Calculated properties

Within PBEsol, Al3PBi2 (space group P4/mmm, no. 123) is found to have a mean atomic volume of 21 Å³/atom.
Within rVV10, C14H12O8S4 (space group P-1) (+1% uniaxial strain along [001]) (remark: doubtful: the cell isn't fully relaxed) is found to have a mean atomic volume of 11 Å³/atom. In the lab, unstrained C14H12O8S4 (P-1) shows a volume of 11.43 Å³/atom (100 K, diffraction).
Within PBEsol, Mn2Ni2Au (space group P4/mbm, no. 127) is found to have a mean atomic volume of 13 Å³/atom.
Within rev-vdW-DF2, Li2Al2Se3Te (space group Pm) is found to have a mean atomic volume of 23 Å³/atom.
Within PBEsol, Hf2MnNi3 (space group R-3m, no. 166) (FM configuration) is found to have a mean atomic volume of 14 Å³/atom.
Within SevenNet-0 (machine-learned potential), Mg4RhHg2Ag (space group R-3m, no. 166) is found to have a mean atomic volume of 19 Å³/atom.
Within MS2, MnNi6In (space group P4/mmm, no. 123) (remark: doubtful) is found to have a mean atomic volume of 12 Å³/atom.
Within optPBE-vdW, Np2Rh2Zn (space group P4/mbm, no. 127) is found to have a mean atomic volume of 20 Å³/atom.
ScAg5As (space group P4/mmm, no. 123) (-1% (001) biaxial strain) was studied in LDA, where its mean atomic volume equals 18 Å³/atom.
Within r2SCAN, In3PAs2 (space group Immm, no. 71) is found to have a mean atomic volume of 22 Å³/atom.
Within EAM (force field), CoPt2Ni9 (space group P4/mmm, no. 123) is found to have a mean atomic volume of 11 Å³/atom.
Within PET-OMat-S (machine-learned potential), MgMnSi (space group P4/nmm, no. 129) (ε_[001] = +1.2%, uniaxial) is found to have a mean atomic volume of 16 Å³/atom.
Within HSE06, FeCo4Pt6Rh (space group Pmm2, no. 25) (remark: doubtful) is found to have a mean atomic volume of 14 Å³/atom.
Within PET-OMat-S (machine-learned potential), TaMoCo3Cu (space group R3m, no. 160) is found to have a mean atomic volume of 13 Å³/atom.
Zn2HfSnO6 (space group R3, no. 146) was studied in PBEsol, where its mean atomic volume equals 11 Å³/atom.
Within PBEsol, Fe4ZnGa3 (space group R-3m) (-0.8% uniaxial strain along [1-100]) is found to have a mean atomic volume of 12 Å³/atom.